Simulation summary

AMSET without the carriers' screening of phonons (r2SCAN's bands fitted to HSE06's, with spin-orbit coupling) run on La₆O₁₂Te [#148], temperature: 900, bands: hse06, carriers: electrons, doping: 19 finished: S (AMSET, ne = 10¹⁹ cm⁻³, T = 900 K) = -409 uV/K, (S²σ)_max (n-type, T = 900 K, AMSET) = 1.1 μW/(cm K²), n-type PF_max at 900 K (AMSET, best axis) = 1.2 μW/(cm K²), thermoelectric power factor (PF) anisotropy ratio, best/worst axis, with electron doping optimised for the best axis (AMSET, T = 900 K) = 1.6, maximum n-type thermoelectric figure of merit at 900 K for an assumed κL = 0.09
HSE06 with spin-orbit coupling where it matters, averaged at 300 K, over all directions run on Cd2TeS [P-4m2], carriers: both finished: HSE06 mean hole effective mass mh* = 0.49 m_e
DFT (r2SCAN) run on La3Th [Pm-3m] finished: formation energy per atom = 0.06 eV atom⁻¹
DFT (r2SCAN) run on wurtzite FLi [#186] finished: hydrostatic piezoelectric coefficient dh = 4.7 pC/N, minimum principal piezoelectric strain coefficient for a field along the polar axis = -13.3 pC/N, maximum shear-mode piezoelectric charge coefficient = 36.4 pC/N, largest squared coupling factor of the thickness-shear mode = 34.3 %
AMSET (r2SCAN's bands fitted to HSE06's, with spin-orbit coupling) run on cubic RuTe₂, temperature: 600, bands: hse06, carriers: holes, doping: 21 finished: Seebeck coefficient calculated with AMSET at 600 K and a hole concentration of 10²¹ cm⁻³ = 145 uV/K
r2SCAN+rVV10 run on (010)-oriented O₄TiW surface [#14] finished: work function = 4.80 eV
DFT (r2SCAN) run on PbMgS2 [R-3m], (10-14) surface finished: E_surf = 0.28 J m⁻²
RPBE run on AsNbO₅ [#2], compare: structure finished: RPBE equilibrium volume = 11.34 Å³ per atom, formation energy computed using the RPBE functional = -1.614 eV atom⁻¹
phonons alone in r2SCAN, at 300 K run on Mg5ZrAg4In2 [P4/mmm], spin-orbit: if heavy finished: r2SCAN electron-phonon resistivity at 300 K, SOC-corrected where applicable = 12.99 μΩ-cm, electronic mean free path ℓ at T = 300 K from r²SCAN, with any spin–orbit coupling correction included = 13.3 nm
hybrid DFT (HSE06) run on CsHfO₃Rb [#62], temperature: 300 finished: HSE06 lattice thermal conductivity κ_lat in the c direction at 300 K from the phonon Boltzmann equation = 0.72 W/m-K
r2SCAN+U run on F₃Mo [#167] finished: atomic volume = 14.2 Å³ per atom; vs expt.: volume = 14.10 Å³/atom (diffraction)
DFT (r2SCAN) run on AgGaSi2As4 [Pc] finished: modulus of rigidity = 40 GPa, Young's modulus (Y) = 102 GPa
G₀W₀@r2SCAN run on PtSSi [#198] finished: n-type Fermi surface complexity factor Nv*K* from G0W0 = 10.3, G₀W₀ conduction-band effective mass in the light-mass direction = 1.42 m_e, electron effective mass m* from one-shot GW along the axis of largest mass = 1.42 m_e, assured Fermi surface complexity factor for electrons from G0W0 = 10.3, assured electron DOS mass mde from one-shot GW = 6.74 m_e
DFT (r2SCAN) run on Be₂C₂Sc [#164], spin-orbit: if heavy finished: minimum over directions of the phonon-limited resistivity ρ at 300 K (r2SCAN, with SOC correction if any) = 10.73 μΩ-cm, ρ_max/ρ_min over directions (r2SCAN, SOC-corrected where applicable) = 1.18, phonon-limited electrical resistivity at 77 K from the Ziman formula = 0.25 μΩ-cm, d ln ρe-ph/dT at T = 300 K (r2SCAN, SOC-corrected where applicable) = 0.586 % per K, electron Drude lifetime τD at T = 300 K from r2SCAN, with spin–orbit correction if any = 13.6 fs, Drude plasma frequency from r2SCAN, SOC-corrected where applicable = 5.64 eV
r2SCAN+rVV10 run on CdZnSb4O8 [P2] finished: computed direct gap Eg^dir = 3.11 eV
DFT (r2SCAN) run on Y4InS3 [Pm-3m] finished: atomic volume = 23.6 Å³ per atom